DFT results

Cd2Nb2O7 [Fd-3m]; a Pourbaix diagram (r2SCAN, with tabulated energies of ions and oxides); largest share of its atoms other than O and H that dissolve or leave as gas from pH 5 to 9 and from 0.6 to 1 V 25 %; volume of the solids with oxygen that it turns into where it is least stable from pH 5 to 9 and from 0.6 to 1 V, over its own 0.8; largest driving force to decompose in water from pH 5 to 9 and from 0.6 to 1 V 0.07 eV per atom; log10 of its highest solubility in mol/kg from pH 5 to 9 and from 0.6 to 1 V 0.00
CdGeN2 [#122]; r2SCAN; calculated least direct gap 1.23 eV